First-principles data

A neutral O vacancy defect in stishovite (SiO2) (24-atom cell) was studied in HSE06@PBE, where its calculated widest gap near the Fermi level equals 4.845 eV and its calculated gap between filled and empty levels equals 4.845 eV. In experiments on undoped SiO2 (P42/mnm), the optical gap is 8.75 eV (single crystal, 290 K, optical absorption threshold).
A N-on-O substitution in TiO2-II (1 in 16) was studied in B3LYP, where its calculated widest gap near the Fermi level equals 2.785 eV, its calculated gap between filled and empty levels equals 2.785 eV, its net spin moment of the cell equals 1 μB and its largest spin moment on one atom equals 0.628 μB. Experiment gives TiO2 (Pbcn) a band gap of 3.18 eV (powder, nanostructure, valence-loss EELS and UV-VIS diffuse reflectance).
Within r2SCAN+rVV10, an Y-on-Mg substitution (site 2 of 2) in rhombohedral Zn5Mg2O7 in R3m, rhombohedral (1 in 6) is found to have a substitution energy of -0.19 eV.
monoclinic ordered Ta0.5Nb0.5P in Cm, monoclinic was studied in PBE, where its bulk modulus equals 198 GPa.
Within PBEsol, orthorhombic Cu2MgO3 in Pmmn, orthorhombic is found to have a net moment of 0.01 μB/atom.
tetragonal ordered LiGaSi0.5Ge0.5 in P-4m2, tetragonal was studied in r2SCAN, where its lattice constant a equals 4.158 Å and its lattice constant c equals 5.888 Å.
Within PBE, orthorhombic Ge5Si9 in Imm2, orthorhombic (remark: doubtful: it includes the strain energy of another functional's geometry) is found to have an energy of formation of 0.02 eV/atom.
Within LDA, a neutral O vacancy defect (next to 2 Ti and 1 V) in orthorhombic VTi2HfO8 in Cmmm, orthorhombic (24-atom cell) is found to have a net spin moment of the cell of 3.896 μB.
The (110) surface of CsCl-type LaHg in Pm-3m (5.5 Å film) was studied in PBEsol, where its calculated band gap equals 0.00 eV.
A neutral O vacancy defect (site 2 of 5) in monoclinic ordered Mg0.2Zn0.8O in Cm, monoclinic (30-atom cell, from the pure elements) was studied in PBEsol, where its defect formation energy equals 4.24 eV.
Within PBE+D4, the (100) surface of tetragonal MgH2 (20.1 Å film) (remark: doubtful: it includes the strain energy of another functional's geometry) is found to have a surface energy of 0.66 J/m2.
Neutral H in an interstitial position in trigonal ordered Ge0.5SiSn0.5C in P3m1, trigonal (24-atom cell, from the pure elements) was studied in LAK (remark: doubtful: it includes the strain energy of another functional's geometry), where its defect formation energy equals 0.63 eV.